| Formula | Symmetry | Case | Theory | Remark | Result | expt. |
|---|---|---|---|---|---|---|
| S4O15I2 | P1 | point defect Se_I (site 1 of 2), 25% Se substitution | PBE0-1/3 | doubtful: differences from other cells or methods may come from unequal k-meshes, smearings or other settings | largest on-site spin moment 0.283 μ_B | - |
| (110) HfPdCuGa surface | F-43m | film 8.8 angstroms in thickness | PET-OMAD-S (machine-learned potential) | - | γ_surf 1.61 J m⁻² | - |
| Cu4Sn3Bi | Pmm2 | point defect Pb_Bi, 1 out of 4 | DFT (PBEsol) | - | density of states within about 0.4 eV of the Fermi energy 0.347 states/eV per atom | - |
| alpha-PbO2-type SnO2 | - | point defect Lu_Sn, 12.5% Lu substitution | DD-RSH-CAM | - | theoretical largest E_g near the Fermi energy 2.587 eV; theoretical occupied-unoccupied gap 0.917 eV; cell spin magnetic moment 1 μ_B; largest on-site spin moment 0.440 μ_B | SnO2 (Pbcn): band gap = 3.74 eV (film, optical transmission) |
| (0001) Ti3AsSe3 surface | P63/m | film 8.8 angstroms in thickness | HSE06 hybrid DFT | - | WF 4.44 eV | - |
| (001) V2Pt surface | Fmmm | film 11.7 angstroms in thickness | HSE06 hybrid DFT | - | theoretical band gap 0.00 eV | - |
| Ag12CuAu | Cmmm | - | EAM (force field) | - | Voigt–Reuss–Hill shear modulus 32.64 GPa; polycrystalline Young's modulus (Hill) 88.97 GPa; ω_max(Γ) of the simulation cell 176.4 1/cm; ΔH_mix relative to Ag6Cu (I4/mmm) and Ag6Au (I4/mmm) -6.239 meV/atom; Hill-averaged Poisson ratio 0.363; v_L (polycrystal) 3.710 km s⁻¹ | - |
| Mo3Ni2N | P4132 | - | r²SCAN+rVV10 | doubtful: the average over energy may be far from the value at the Fermi level itself, and can even change the other way | density of states within about 0.4 eV of the Fermi energy 0.604 states/eV per atom | - |
| ordered Hf0.5Zr0.5Se5 | Amm2 | - | rVV10 | - | V/N 27.0 Å^3/atom | - |
| NaMnBi | P4/nmm | - | r2SCAN meta-GGA | - | theoretical largest E_g near the Fermi energy 0.697 eV; theoretical occupied-unoccupied gap 0.697 eV | - |
| gamma-Ti3O5 | C2/c | F substituting for O (site 1 of 3), 1 in 20 | r²SCAN+rVV10 | - | substitution energy E_sub 0.66 eV | - |
| RbSc5Te8 | C2/m | point defect V_Te^0 (site 1 of 4), simulation box of 28 atoms | r2SCAN meta-GGA | doubtful: the moment doesn't fit the electron count, so bands are partly filled on this k-mesh | cell spin magnetic moment 1.332 μ_B; largest on-site spin moment 0.194 μ_B | - |
| V2WFe | Fm-3m | (110) surface, 4.2 Å film | DFT (PBEsol) | - | WF 4.59 eV | - |
| Y4BiAs2Se | P2/m | point defect V_As^0 (site 1 of 2), simulation box of 32 atoms | r²SCAN+D3(BJ)-ATM | - | density of states within about 0.4 eV of the Fermi energy 0.304 states/eV per atom | - |
| (10-10) Ru3CuAl2 surface | P-3m1 | film 10.9 angstroms in thickness | r2SCAN meta-GGA | - | γ_surf 2.44 J m⁻² | - |
| TiNb3C3 | R3m | point defect V_Ti^0, relative to the pure elements, supercell of 28 atoms | HSE06 hybrid DFT | doubtful: it includes the strain energy of another functional's geometry | formation energy 5.41 eV | - |
| HfTiMoPd | P4mm | point defect Hf_Pd^0, simulation box of 32 atoms | DFT-LDA | - | density of states within about 0.4 eV of the Fermi energy 0.767 states/eV per atom | - |
| (10-11) Li2SrAg2P2 surface | R-3m | film 7.4 angstroms in thickness | HSE06 hybrid DFT | doubtful: it includes the strain energy of another functional's geometry | γ_surf 0.96 J m⁻² | - |
| W2MoVTe8 | Pmm2 | Nb substituting for W (site 1 of 2), 1 in 4 | HSE06 hybrid DFT | - | cell spin magnetic moment 2.99 μ_B; largest on-site spin moment 1.780 μ_B | - |
| Sr2TeS | P4/mmm | - | MACE-MPA-0 (machine-learned potential) | - | V/N 33.2 Å^3/atom | - |
| ScHfIr2 | P4/mmm | Ti substituting for Sc, 1 in 8 | r2SCAN meta-GGA | - | substitution energy E_sub 0.80 eV | - |
| (10-11) Ta6Fe7 surface | R-3m | film 4.1 angstroms in thickness | r2SCAN meta-GGA | - | net magnetization 1.31 μB per atom | - |
| TiAu2Sn | P4/mmm | neutral Sn-on-Au antisite, 32-atom cell | DFT (PBEsol) | - | density of states within about 0.4 eV of the Fermi energy 0.627 states/eV per atom | - |
| Hf3TiRh4Si4 | Pm | - | PET-OMat-S (machine-learned potential) | - | V/N 15.6 Å^3/atom | - |
| (110) VGeO4 surface | I41md | film 8.9 angstroms in thickness | mBEEF | - | E_vac − E_CBM 5.91 eV | - |
| Rb6Tl3As2P | C2 | - | SCAN | doubtful: it includes the strain energy of another functional's geometry | ΔH_mix relative to Rb2TlAs (Amm2) and Rb2TlP (Amm2) 0.446 meV/atom | - |
| TiNiAl2 | P3m1 | point defect Al_Ti^0, simulation box of 36 atoms | r2SCAN meta-GGA | - | average outward relaxation of the first-neighbor shell around the defect 0.005 angstrom; largest atomic shift in the host crystal 0.058 angstrom | - |
| Cd3SnSe4 | I-42m | - | r2SCAN meta-GGA | - | V/N 31.0 Å^3/atom | - |
| ZrRhAl5 | P4/mmm | - | DFT (PBEsol) | - | heat of formation -0.63 eV atom⁻¹ | - |
| RhZn7 | Fm-3m | point defect V_Zn^0 (next to 12 Zn), 32-site supercell, μ_Rh at the Rh-rich limit | MACE-MPA-0 (machine-learned potential) | - | formation energy -0.33 eV | - |
| Mg2RuIn | P63/mmc | (0001) surface, 12.5 Å film | r2SCAN meta-GGA | - | γ_surf 1.01 J m⁻² | - |
| Fr5BrClI3 | Cm | - | PET-MAD-S 1.6 (machine-learned potential) | - | V/N 55.2 Å^3/atom | - |